crystal; symmetry; system; functional; remark; atomic volume [Å^3/atom]; observed
AuMgPd6; No. 123; +4.5% biaxial strain in the (110) plane; EAM (force field); -; 16; -
CuNiO2; No. 115; -; DFT-PBEsol; -; 10; -
La2CoTiO6; P4/mmm; -; MACE-MPA-0 (machine-learned potential); -; 12; -
O6Sr2TiZr; No. 99; -; DFT-PBEsol; -; 13; -
2H-Se2W; No. 194; +2% uniaxial strain along [11-20]; DFT (LDA); -; 20; unstrained Se2W (P63/mmc): volume 20.26 Å³/atom (diffraction)
ThGeS; I4/mmm; -; DFT-PBEsol; -; 22; volume 22.18 Å³/atom (diffraction)
AsGa5P4; No. 160; -; MACE-MPA-0+D3(BJ) (machine-learned potential); -; 21; -
Al3InN6Sc2; No. 8; -4.5% biaxial strain in the (001) plane; DFT-PBEsol; -; 10; -
InAlSb2; P3m1; -; RPBE; -; 34; -
Co3Pd; No. 12; +1.5% biaxial strain in the (001) plane; MEAM (force field); -; 12; -
bcc Sb; -; -; DFT-PBE; -; 27; Sb (R-3m): volume 29.99 Å³/atom (78 K, diffraction)
B3N4Sc; No. 6; -; GFN1-xTB (tight binding); -; 8; -
C16 NiZr2; -; -; DFT-PBEsol; -; 18; volume 18.32 Å³/atom (diffraction)
AuCoSn2; No. 156; +1.5% biaxial strain in the (0001) plane; PET-MAD-S 1.6 (machine-learned potential); -; 20; -
CNa6Se; No. 187; -; PET-OMat-S (machine-learned potential); -; 23; -
A-La2O3; -; -; LAK; -; 17; La2O3 (Ia-3): volume 18.62 Å³/atom (diffraction)
BaH2; Pnma; -; DFT-PBEsol; -; 17; volume 18.54 Å³/atom (diffraction)
Cu; -; -; DFT-PBEsol; -; 11; volume 11.81 Å³/atom (diffraction)
BFeHf; No. 189; -; DFT-PBEsol; -; 11; -
CoRh; No. 123; at 3 GPa; CHGNet 0.3.0 (machine-learned potential); -; 12; -
InAlO3; P63/mmc; -; MACE-MPA-0 (machine-learned potential); -; 11; -
C15 ScAl2; Fd-3m; -0.75% uniaxial strain along [111]; DFT-PBEsol; -; 18; -
LaSi2Ti; No. 31; -; DFT-PBE; -; 20; -
Cd2MgO4Sn; No. 99; at 10 GPa; DFT-r2SCAN; -; 13; -
Al2Mo; No. 225; -; DFT-r2SCAN; doubtful; 19; -
GaHgSb2Zn; No. 10; at 2 GPa; DFT-PBE; -; 25; -
2H-AlP; -; -; DFT-PBE; -; 21; -
HfTeF2; P4/mmm; +2% biaxial strain in the (001) plane; TPSS; -; 25; -
HfSnSi2O8; Immm; -; SevenNet-0 (machine-learned potential); -; 10; -
Ba2TiSnO6; P4/mmm; -; DFT-r2SCAN; -; 13; -
BaO6PbZr2; No. 25; -; DFT-PBE; -; 15; -
Li2TiMoO6; P4/mmm; at 10 GPa; DFT-PBE; -; 11; -